hybrid DFT (HSE06) run on CsAuSe (I4/mmm) finished: calculated direct band gap = 2.33 eV, crystallographic density D_x = 5.13 g cm⁻³, formation energy ΔE_cp relative to the most competing phases = 22 meV/atom
DFT (r2SCAN) run on Ce3Th2O10 (R-3m) finished: ΔH_f = -3.90 eV per atom
r2SCAN+U run on Cs2TlNiO4 (Cmc21) finished: ΔH_f = -1.14 eV per atom
DFT (r2SCAN) run on Ba2BiIrO6 (R-3) finished: crystallographic density D_x = 8.39 g cm⁻³, formation energy ΔE_cp relative to the most competing phases = 20 meV/atom, cohesive energy = 4.96 eV per atom
r2SCAN+rVV10 run on NpP (Fm-3m) finished: crystallographic density D_x = 9.47 g cm⁻³, formation energy ΔE_cp relative to the most competing phases = -352 meV/atom, cohesive energy = 5.65 eV per atom, density of states at the Fermi level = 0.38 per eV per atom
r2SCAN+rVV10 run on TlLaHf2S6 (Pmn21) finished: magnetic moment per atom = 0.00 μB/atom
DFT (r2SCAN) run on Ca2RuO4 (Cmce) (remark: the magnetic order is undecided) finished: maximum local moment m_max = 1.10 μB, saturation magnetic polarisation J_s = 0.27 T, absolute spin polarisation at the Fermi level = 100 %, energy gain of the FM state over the most stable alternative spin configuration = 1 meV per magnetic atom; vs measured: Ca2RuO4 (S-Pbca (insulating)): ordered moment = 1.3 μB (for Ru, neutron powder diffraction)
r2SCAN+rVV10 run on SrRu2O6 (P-31m) finished: volume = 13.6 A^3/atom